{"compound": "In₄AlGaAs₂Sb₄", "space_group": "Cm, #8", "method": "DFT (PBE)", "remark": "doubtful: it includes the strain energy of another functional's geometry", "enthalpy of mixing ΔH_mix from the Imm2 end members In₂AlAsSb₂ and In₂GaAsSb₂ [meV atom⁻¹]": 0.062}
{"compound": "Hf₂ZrTaSe₈", "space_group": "P2/m, #10", "system": "La substituting for Hf (site 2 of 2), 1-in-4 replacement", "method": "rev-vdW-DF2", "remark": "doubtful: it includes the strain energy of another functional's geometry", "substitutional energy [eV]": 0.99}
{"compound": "Zn3S2Se", "space_group": "P3m1", "system": "(11-20) surface, 5.8 Å film", "method": "PBE+D3(BJ)", "remark": "doubtful: it includes the strain energy of another functional's geometry", "E_surf [J/m^2]": 0.65}
{"compound": "LaAu (110)", "space_group": "Pm3̄m, #221", "system": "15.8 Å thick film", "method": "DFT (PBEsol)", "vacuum work function [eV]": 2.86}
{"compound": "PbSnSeTe (112̄0)", "space_group": "R3m, #160", "system": "6.6 Å thick film", "method": "SCAN", "E_vac − E_CBM [eV]": 4.10}
{"compound": "TaMo₂ (100)", "space_group": "Fmmm, #69", "system": "7.9 Å thick film", "method": "DFT (r2SCAN)", "mean NN distance [Å]": 2.643, "film thickness (nucleus to nucleus) [Å]": 6.294, "min. internuclear distance [Å]": 2.555}
{"compound": "Cd₂HgS₂Te", "space_group": "P3m1, #156", "method": "PET-MAD-S 1.6 (machine-learned potential)", "c44 [GPa]": 12.68, "Poisson's ratio νH in the Hill approximation": 0.358, "polycrystalline P-wave velocity [km s⁻¹]": 3.360, "speed of sound (shear waves, polycrystal) [km s⁻¹]": 1.581, "Debye temperature ΘD from the average sound velocity [K]": 173.1}
{"compound": "GePb₂SiC₃Sn", "space_group": "Pmm2, #25", "method": "r2SCAN+rVV10", "density of states within about 0.4 eV of the Fermi energy [states/eV per atom]": 0.053}
{"compound": "ordered Cd₀.₅Zn₀.₅Te (112̄0)", "space_group": "P3m1, #156", "system": "6.6 Å thick film", "method": "DFT (LDA)", "calculated band gap [eV]": 2.03}
{"compound": "SbAsO₄", "system": "free-standing 2D crystal", "method": "HSE06@PBE", "E_vac − E_CBM [eV]": 2.41}
{"compound": "InGaNSb", "space_group": "P3m1", "method": "PET-OMat-S (machine-learned potential)", "volume per atom [Å^3/atom]": 22.4}
{"compound": "P", "system": "Sb on a lattice site in a sheet, 12.5% Sb-doped, at an in-plane biaxial strain of +0.8%", "method": "PBE+D3", "remark": "doubtful", "ionization potential (IP) [eV]": 4.68}
{"compound": "TiMoN (100)", "space_group": "I4̄m2, #119", "system": "8.5 Å thick film", "method": "DFT (PBE)", "E_surf [J/m^2]": 1.78}
{"compound": "ordered In₀.₅Ga₀.₅Se", "space_group": "P6₃mc, #186", "method": "SevenNet-l3i5+D3(BJ) (machine-learned potential)", "volume per atom [Å^3/atom]": 27.0}
{"compound": "cubic LaH₃ (110)", "system": "11.8 Å thick film", "method": "DFT (PBE)", "E_vac − E_CBM [eV]": 1.86}
{"compound": "NiCu2Al", "space_group": "F-43m", "system": "(110) surface, 8.1 Å film", "method": "DFT (PBE)", "vacuum work function [eV]": 4.75}
{"compound": "211 MAX phase V₂AlC", "system": "neutral vanadium vacancy, 32-atom simulation cell, with respect to the elemental phases", "method": "PET-MAD-S 1.6 (machine-learned potential)", "formation energy E_f [eV]": 3.54}
{"compound": "Mg2CdZnO4", "space_group": "Amm2", "system": "Ga substituting for Cd, 1 in 4", "method": "DFT (PBE)", "calculated largest gap near EF [eV]": 1.478, "calculated E_LUMO − E_HOMO [eV]": 0.000}
{"compound": "In2SeS", "space_group": "Pmn21", "method": "r2SCAN+D3(BJ)-ATM", "speed of sound (shear waves, polycrystal) [km s⁻¹]": 1.890, "Debye temperature ΘD from the average sound velocity [K]": 211.7}
{"compound": "ordered GeS₀.₅Se₀.₅", "space_group": "P2₁/m, #11", "method": "rev-vdW-DF2", "calculated min. direct gap [eV]": 1.057, "experimental value": "GeS0.5Se0.5 (alloy, Pnma): smallest direct gap 1.38 eV (polarised absorption and photoreflectance)"}
{"compound": "TaWC₂", "space_group": "P4/mmm, #123", "method": "DFT (PBEsol)", "density of states within about 0.4 eV of the Fermi energy [states/eV per atom]": 0.391, "highest zone-center phonon frequency of the computed cell [cm-1]": 642.8}
{"compound": "Pt₂Al₃ (101̄0)", "space_group": "P3̄m1, #164", "system": "3.6 Å thick film", "method": "rSCAN", "density of states within about 0.2 eV of the Fermi energy [states/eV per atom]": 0.557}
{"compound": "ordered Hf₀.₈Zr₀.₂C", "space_group": "C2/m, #12", "system": "neutral C vacancy (next to 6 Hf), 30-atom simulation cell, with respect to the elemental phases", "method": "PET-OMat-S (machine-learned potential)", "formation energy E_f [eV]": 1.15}
{"compound": "Na2WO4", "space_group": "Fd-3m", "system": "neutral Na-on-W antisite, 56-atom cell", "method": "DFT (PBEsol)", "average outward relaxation of the first-neighbor shell around the defect [Å]": 0.370, "greatest distance moved by any host atom [Å]": 0.370}